Ni₃Pt₄Zn (116) (space group I4/mmm, no. 139)
functional: r2SCAN
WF: 4.9 eV

hexagonal Mn3Ge (space group P63/mmc)
functional: r2SCAN
bulk modulus B0: 70 GPa
measured: bulk modulus = 66 GPa (hexagonal, resonant ultrasound spectroscopy)

CuP₁₀ (space group P1̄, no. 2)
functional: r2SCAN+rVV10
shear modulus: 22 GPa
E: 52 GPa

HfZrN₂ (101̄4) (space group R3̄m, no. 166)
functional: RPBE
remark: on (10−14), with the saddle 0.10 eV below the gas
Ea(H₂O(g) dissociative adsorption, RPBE): 0.00 eV